Simulation summary

Y3RhSi3 [P-1], Ge substituting for Si (next to 1 Rh, 1 Si and 7 Y), 1 in 12 | PBEsol | substitution energy E_sub: -0.10 eV
Al4Fe4Ga4Sc [I4/mmm, no. 139], Fe_Al⁰ defect, 26-atom supercell | HSE06 | DOS near EF (about ±0.4 eV): 0.293 states/eV per atom | spin polarization near the Fermi level: -21.10 % | total spin moment ms of the cell: 21.36 Bohr magnetons | largest local spin magnetic moment μ_spin: 2.961 Bohr magnetons
Cu6Ga2TaTi3 [Cm, no. 8] | r²SCAN | DOS near EF (about ±0.4 eV): 0.668 states/eV per atom | spin polarization near the Fermi level: -3.51 % | largest local spin magnetic moment μ_spin: 1.012 Bohr magnetons | mixing enthalpy with respect to Cmmm Ti2Cu3Ga and Cmmm Ta2Cu3Ga: 11.04 meV/atom
O3PrV [Pm-3m, no. 221] | r²SCAN | net magnetic moment μ: 0.80 Bohr magnetons per atom
In7Ni3 [Im-3m, no. 229], Pb_In defect (4-fold site), 1 in every 28 substituted | vdW-DF2 | DOS near EF (about ±0.4 eV): 0.291 states/eV per atom
MoPt [Pmma, no. 51], (110)-oriented surface, 8.1 Å thick | HSE06 | work function φ: 4.47 eV
TaNbGe [Pnma], (001) surface, 4.2 Å film | SevenNet-l3i5 (machine-learned potential) | surface energy γ: 1.94 J/m2
CoCu3Al4 [P4/mmm], (110) surface, 8.2 Å film | HSE06 | DOS near EF (about ±0.2 eV): 0.207 states/eV per atom | spin polarization near the Fermi level: -10.84 % | largest local spin magnetic moment μ_spin: 1.597 Bohr magnetons
Al2SrTe4 [I422, no. 97], (100)-oriented surface, 8.2 Å thick | HSE06 | ionization energy: 6.16 eV
Ti3Mo5 [C2/m] | vdW-DF3-opt1 | DOS near EF (about ±0.2 eV): 1.071 states/eV per atom
InSiTe3, Ga substituting for In in a sheet, 1 in 6 | sX-LDA | ionization energy: 5.72 eV
CoO2Pd delafossite | r²SCAN | unit-cell parameter a: 2.826 Å | c lattice constant: 17.75 Å; vs measured: a = 2.831, c = 17.746 Å (delafossite 3R, hexagonal setting, powder X-ray diffraction)
AsCu3Se4 [I-42m, no. 121], Co_As defect, 1 in every 4 substituted | TM (remark: doubtful: it includes the strain energy of another functional's geometry) | substitution energy E_sub: 0.00 eV
AgInTi [P63/mmc, no. 194], (11-20)-oriented surface, 7.0 Å thick | r2SCAN+D3(BJ) | work function φ: 4.53 eV
Sr2Au3Ga4Bi [P-4m2], neutral Ga vacancy (site 2 of 3), 30-atom cell | r²SCAN | mean outward NN displacement Δr around the defect: 0.034 Å | maximum host-atom displacement Δr_max: 0.145 Å
Co4CuPt2 [R-3m, no. 166], (11-20)-oriented surface, 3.9 Å thick | PBEsol | DOS near EF (about ±0.2 eV): 1.289 states/eV per atom | spin polarization near the Fermi level: -64.48 % | largest local spin magnetic moment μ_spin: 1.987 Bohr magnetons